Calculations on BaMg2SeS2 (Immm) with rMS-RPBEl yield a volume of 25 Å³ per atom. With GW (G0W0@r2SCAN), we obtain for cubic ordered Sr$_{0.75}$Ca$_{0.25}$Cl$_{2}$ (Pm$\bar{3}$m, no. 221) a theoretical band gap of 7.6 eV. Calculations on MAX-phase V$_{2}$CGe with DFT (PBEsol) yield a volume of 12 Å³ per atom. Calculations on rhombohedral NaH$_{3}$N$_{3}$C$_{3}$O$_{3}$Cl (R3m, no. 160) (-2.25% biaxial strain in the (0001) plane, other dimensions held) with DFT (PBEsol) (remark: without LO-TO splitting) yield a top optical phonon of 3097 cm⁻¹. With DFT (r2SCAN), we obtain for AgAlTe2 (Pmn21) (+1.6% biaxial strain in the (100) plane) (remark: without LO-TO splitting) a top optical phonon of 353 cm⁻¹. With DFT (PBEsol), we obtain for tetragonal ordered ZnS$_{0.2}$Se$_{0.8}$ (I$\bar{4}$, no. 82) a static permittivity of 10. Calculations on rhombohedral CsIO$_{3}$ (R3m, no. 160) with DFT (LDA) yield a volume of 18 Å³ per atom. As measured, CsIO3 (R3m) has a volume of 20.37 Å³/atom (296 K, diffraction). Calculations on NaYIn<sub>2</sub>I<sub>6</sub> (R3) with DFT (r2SCAN) yield a volume of 43 Å³ per atom. With MACE-MPA-0 (machine-learned potential), we obtain for monoclinic In$_{4}$NP$_{2}$As (Cm, no. 8) a volume of 24 Å³ per atom. Calculations on monoclinic SnFBr (C2/m, no. 12) (at 4 GPa) with DFT (LDA) yield a theoretical smallest direct gap of 1.695 eV. With DFT (PBEsol), we obtain for BaLaCoO4 (I4mm) an energy of formation of -2.4 eV per atom. With TM, we obtain for Si4GeSn3 (R3m) a density of states within about 0.2 eV of the Fermi level of 0.186 states/eV per atom.